Simulation summary

1. Cd3ZnSeTe3 [R3m]: PBEsol softest optical mode frequency at q = 0 (negative if unstable) 24.09 cm⁻¹
2. HfSiO4 [I41/amd]: PBEsol softest optical mode frequency at q = 0 (negative if unstable) 135.6 cm⁻¹, direction-averaged lattice contribution to the thermal conductivity at 300 K 19.81 W m-1 K-1, lattice thermal conductivity perpendicular to the c axis at 300 K 19.33 W m-1 K-1, κL along the c axis at 300 K 20.76 W m-1 K-1, direction-averaged lattice contribution to the thermal conductivity at 300 K with every element isotopically pure 19.93 W m-1 K-1; vs measured: thermal conductivity = 11 W/(m K) (polycrystal, 295 K), thermal conductivity = 13.3 W/(m K) (polycrystal, 97.6% dense, 303 K, laser flash and hot disk)
3. zinc monoxide [P3m1], biaxial ε∥ = -1.2%, (0001) plane: PBEsol softest optical mode frequency at q = 0 (negative if unstable) 53.61 cm⁻¹
4. HfCr2 [Fd-3m]: MACE-MPA-0 (machine-learned potential) softest optical mode frequency at q = 0 (negative if unstable) 140.0 cm⁻¹
5. BiIn2SbSe4 [P2/m]: LDA softest optical mode frequency at q = 0 (negative if unstable) 46.40 cm⁻¹
6. titanite-type CaGe2O5 [C2/c]: rigid-ion Morse (force field) softest optical mode frequency at q = 0 (negative if unstable) 80.40 cm⁻¹
7. GaAuZr [F-43m]: PBEsol softest optical mode frequency at q = 0 (negative if unstable) 166.4 cm⁻¹, ne − no 0.000
8. Pt7Hf [Fm-3m]: MACE-MPA-0 (machine-learned potential) softest optical mode frequency at q = 0 (negative if unstable) 73.72 cm⁻¹
9. AlRh2Nb [P4/mmm]: PBEsol softest optical mode frequency at q = 0 (negative if unstable) 134.3 cm⁻¹
10. CuNiRhHf [Pmmm], biaxial ε∥ = -0.8%, (001) plane: PET-OMat-S (machine-learned potential) softest optical mode frequency at q = 0 (negative if unstable) 124.5 cm⁻¹
11. LiYTe2 [I41/amd]: WC softest optical mode frequency at q = 0 (negative if unstable) 38.18 cm⁻¹
12. ZnMg3SeTe3 [Cm], biaxial ε∥ = -1.5%, (100) plane: HSE06 softest optical mode frequency at q = 0 (negative if unstable) 41.49 cm⁻¹